dithorium trisulfide (Pnma) by r²SCAN => V/N 23.5 Å³/atom; vs measured: volume = 23.61 Å³/atom (diffraction)
C40 niobium disilicide by PET-MAD (a learned potential that was trained on r2SCAN), at its own relaxed structure and not DFT's => V/N 14.5 Å³/atom; vs measured: volume = 14.60 Å³/atom (diffraction)
Mn3 O8 Ta2 (I41/a) by PBE0 => V/N 12.0 Å³/atom; vs measured: volume = 11.81 Å³/atom (100 K, diffraction)
lanthanum(III) phosphate (P21/c) by RPBE => V/N 13.7 Å³/atom; vs measured: volume = 12.66 Å³/atom (diffraction)
Ru2TiGe (Fm-3m) by B3LYP => V/N 14.1 Å³/atom
Cu1 Ga3 K2 Se6 (C2/c) by MS2 => V/N 26.3 Å³/atom; vs measured: volume = 26.18 Å³/atom (293 K, diffraction)
orthorhombic diruthenium trisilicide by r2SCAN-L => V/N 13.9 Å³/atom; vs measured: volume = 13.45 Å³/atom (diffraction)
chromium germanium carbide MAX phase (P63/mmc) by BEEF-vdW => V/N 11.4 Å³/atom